formula  space group  lab value  functional  result
Nb16Ac2Ba5O40  Pm, No. 6  -  DFT-r2SCAN  lowest plasma frequency ωp along any direction 0.79 eV; intraband plasma frequency maximised over crystal directions 3.48 eV; RMS Fermi velocity vF,rms 4.08 10⁵ m/s; resistivity–mean free path product 46.1 10⁻¹⁶ Ω m²; best-axis resistivity scaling figure of merit ρ0 × λ 18.9 10⁻¹⁶ Ω m²; (ρλ)_max (worst axis) 242.2 10⁻¹⁶ Ω m²
VPb2O2F5  P-1, No. 2  -  the static χ⁽²⁾, static, by perturbation theory  static second-harmonic d coefficient for like polarizations in the most favorable direction 0.00 pm/V; static powder SHG coefficient 0.00 pm/V
PbBrCl3  P-1, No. 2  -  DD-RSH-CAM with spin-orbit coupling  calculated band gap 4.01 eV
KH2PO4  Fdd2, No. 43  KH2PO4 (I-42d): band gap = 7.0 eV (298 K)  DFT-HSE06  calculated band gap 7.42 eV
BiF3  P63cm, No. 185  BiF3 (phase not stated): formation enthalpy = -909.2 kJ/mol (298.15 K)  rev-vdW-DF2  formation energy -2.52 eV atom⁻¹
NH3OF4  R3, No. 146  -  rev-vdW-DF2  total magnetic moment per atom 0.00 μB per atom
SnSrO3  Imma, No. 74  -  DFT-HSE06  formation energy -2.27 eV atom⁻¹
Ti2CBr2  P-3m1, No. 164  -  r2SCAN+rVV10  atomic volume 17.1 Å^3/atom
Al4ZrC4  P-3m1, No. 164  -  DFT-r2SCAN  atomic volume 11.8 Å^3/atom
TaNa2Cs3O5  C2/c, No. 15  -  DFT-r2SCAN  D_calc 5.34 g/cm^3; formation energy with respect to competing phases 43 meV per atom; cohesive energy (E_coh) 4.49 eV atom⁻¹
HfSrLi2F8  I-4, No. 82  -  DFT-r2SCAN  total magnetic moment per atom 0.00 μB per atom
ZrIn2Br6  P4/mnc, No. 128  -  r2SCAN+rVV10  calculated Kane energy parameter of the lowest vertical band-to-band transition 0.19 eV
AgI  P-6m2, No. 187  AgI (P6mm): volume = 34.45 Å³/atom (diffraction)  r2SCAN+D4  atomic volume 37.0 Å^3/atom
YSbTe  P4/nmm, No. 129  -  DFT-r2SCAN  hyperbolic bandwidth 0.48 eV; chroma C* 10; L* colour parameter 64; a* (+ red, − green) 6; b* -9; lowest plasma energy ħω_p over all polarisations 1.19 eV
BiSrO2Br  Cmcm, No. 63  -  DFT-HSE06  calculated smallest valence-to-conduction band separation at the same k-point 4.49 eV; D_calc 6.34 g/cm^3; formation energy with respect to competing phases -66 meV per atom
CuBeGaTe3  C2221  -  DFT-HSE06  formation energy -0.43 eV atom⁻¹